At the PBEsol+D3(BJ) level, NaSbO2 in C2/c shows an average electron effective mass of 0.43 m_e. According to BEEF-vdW, NbPd3 in Fmmm has a cell volume per atom of 15.9 Å^3/atom. Experimentally, NbPd3 (I4/mmm) has a volume of 15.01 Å³/atom (diffraction). According to r2SCAN+D3(BJ)-ATM+SOC, HfTaGa in Ima2 has a ΔEf of -0.41 eV/atom. According to HSE06, AgSn in Cmcm has a cell volume per atom of 22.2 Å^3/atom. According to r²SCAN, Li2BaSrSb2 in P-4m2 (remark: without LO-TO splitting) has a highest-frequency Γ mode without LO–TO splitting of 244 1/cm. At the rev-vdW-DF2 level, HfGa2 in P6/mmm shows a ΔEf of -0.30 eV/atom. According to HSE06, Ba2LaFeO6 in Fm-3m (remark: not the ground state) has a unit cell dimension a of 8.372 Å, a theoretical density of 6.401 g/cm³ and an average nearest-neighbor distance of 2.128 Å. According to MACE-MPA-0 (machine-learned potential), LiBaScSb2 in I-4m2 has a bulk modulus B of 27 GPa. According to r2SCAN+SOC, In in I4/mmm (under biaxial strain of +3% in the (100) plane, other dimensions fixed) (remark: doubtful) has a strain energy per atom of 13.04 meV/atom. At the rVV10 level, ordered MoS1.5Se0.5 in Pm shows a cell volume per atom of 19.5 Å^3/atom. At the PBEsol level, GaAl6N3As4 in C2/m (remark: without LO-TO splitting) shows a highest-frequency Γ mode without LO–TO splitting of 813 1/cm. According to rVV10, SiSSe in Ima2 (ε_biax = +2% in the (010) plane) (remark: doubtful: it relaxed to a cell whose proportions differ from the given one's by over 8%) has a strain energy per atom of 3.301 meV/atom and an average in-plane normal stress (+ tensile, − compressive) of 1.002 GPa. According to HISS, ordered Nb0.5Ta0.5Mo2 in Cmmm has a cell volume per atom of 16.1 Å^3/atom. According to SevenNet-l3i5 (machine-learned potential), GdGaAl3 in I4mm has a cell volume per atom of 19.7 Å^3/atom. At the r²SCAN level, MgZnSn in P6_3mc shows an electronic density of states near the Fermi level (within about 0.2 eV) of 0.218 states/eV per atom, an unscreened plasma energy averaged over polarisation directions of 4.203 eV, a ħω_p,ab of 4.222 eV, a c-axis unscreened plasma energy of 4.164 eV, a product of resistivity and electron mean free path, averaged over directions of 22.05 10⁻¹⁶ Ω m² and a ρ0λ within the basal plane of 21.54 10⁻¹⁶ Ω m². At the r²SCAN level, ordered K1.5Na0.5Mo0.5W0.5O4 in P3m1 shows a theoretical density of 3.819 g/cm³, an average nearest-neighbor distance of 2.003 Å, a unit cell dimension a of 6.006 Å, a cell length c of 7.627 Å, an average distance between Mo and its 4 nearest neighbours of 1.769 Å and an average distance between W and its 4 nearest neighbours of 1.779 Å. According to rev-vdW-DF2, WMo2SSe5 in Cm has a ΔEf of -0.69 eV/atom. According to PBEsol, TiVMoIr in F-43m has an elastic constant C44 of 99.24 GPa, an unscreened plasma energy averaged over polarisation directions of 3.152 eV, a product of resistivity and electron mean free path, averaged over directions of 22.97 10⁻¹⁶ Ω m², a Poisson's ratio from the Hill-averaged bulk and shear moduli of 0.292, a longitudinal sound speed in the polycrystalline material of 6.047 km/s and a polycrystalline transverse sound velocity of 3.276 km/s. According to r²SCAN, ordered AgIn0.5Ga0.5Se0.5Te1.5 in P1 (at p = 6 GPa) (remark: doubtful: this method may have relaxed the cell to another structure than the given one) has a cell volume per atom of 26.8 Å^3/atom. At the r²SCAN level, MoGeO2 in C2/m (ε_biax = -2% in the (010) plane) shows a longest Mo–X distance (X = first-shell neighbor) of 2.097 Å and a (010) out-of-plane strain of 1.239 %. At the r²SCAN level, Pd7Pb in I4/mmm shows an electronic density of states near the Fermi level (within about 0.2 eV) of 1.171 states/eV per atom. According to HISS, CaAu2Si2 in I4/mmm (on the lattice of CaAu2Ge2) (remark: without LO-TO splitting) has a highest-frequency Γ mode without LO–TO splitting of 392 1/cm. According to PBEsol, Au3Ni2In in P-6m2 has a ΔEf of 0.11 eV/atom. According to optB88-vdW, GeBi2S2Te2 in R3m has a cell volume per atom of 30.0 Å^3/atom. According to PET-OMAD-S (machine-learned potential), CGe2Si2 in Imm2 has a cell volume per atom of 16.7 Å^3/atom. At the r²SCAN level, KCaScF6 in P-6 (remark: without LO-TO splitting) shows a highest-frequency Γ mode without LO–TO splitting of 442 1/cm. According to LDA, InAu2ZnAl in P3m1 has a cell volume per atom of 18.4 Å^3/atom. At the HSE06 level, NbZn2 in I4/mmm shows a bulk modulus B of 126 GPa. According to rVV10, ordered Al2Hf0.5Zr0.5N2 in P2/m has an electronic density of states near the Fermi level (within about 0.4 eV) of 0.289 states/eV per atom, a shear modulus (VRH average) of 105.0 GPa, a Young's modulus E in the Hill approximation of 258.9 GPa, a mixing enthalpy with respect to R-3m Al2ZrN2 and R-3m Al2HfN2 of 0.469 meV/atom, a Poisson's ratio from the Hill-averaged bulk and shear moduli of 0.234 and a longitudinal sound speed in the polycrystalline material of 7.054 km/s. At the GLLB-SC level, ordered Mg0.5Zn0.5Se0.5Te0.5 in R3m shows a reciprocal of the direction-averaged inverse hole effective mass of 0.289 m_e. At the LDA level, HfZrTiSe6 in P3m1 shows an electronic density of states near the Fermi level (within about 0.2 eV) of 0.175 states/eV per atom. At the r²SCAN level, Ca2Os2Ge2C in C2/m shows a ΔEf of -0.50 eV/atom.